Calculated properties

Compound  Symmetry  Case  Functional  Result  measured
Mo(N$_{3}$)$_{2}$  P$\bar{3}$m1, trigonal  (0001) slab  PBEsol  work function 5.27 eV  -
Zr$_{2}$Mn$_{5}$Sn$_{3}$  Cm, monoclinic  -  r2SCAN  volume per atom 19.4 Å^3/atom  -
MnFeF6  P2/c  -  r²SCAN+U  heat of formation -2.68 eV/atom  -
Li$_{2}$IrTeSe$_{5}$  P2$_{1}$/c, monoclinic  -  r2SCAN  heat of formation -0.60 eV/atom  -
K$_{3}$TiMn$_{2}$P$_{3}$S  Cm, monoclinic  (010) slab  r²SCAN+rVV10  IP 2.46 eV  -
BeAl$_{2}$O$_{4}$  Fd$\bar{3}$m, cubic  -  HSE06  bulk modulus K at the HSE06 level 228 GPa; HSE06 shear modulus G 167 GPa; E (HSE06) 402 GPa  BeAl2O4 (chrysoberyl): shear modulus = 160 GPa (single crystal, 298 K, isotropic aggregate value); BeAl2O4 (Pnma): bulk modulus = 242 GPa (high-pressure X-ray diffraction), Young's modulus = 446 GPa
TaOI$_{2}$Br  C2/m, monoclinic  (10$\bar{1}$) slab  r²SCAN+rVV10  γ$_{surf}$ 0.15 J/m^2  -
Lu$_{2}$Zn$_{2}$O$_{5}$  C2/c, monoclinic  -  r2SCAN  heat of formation -2.76 eV/atom  -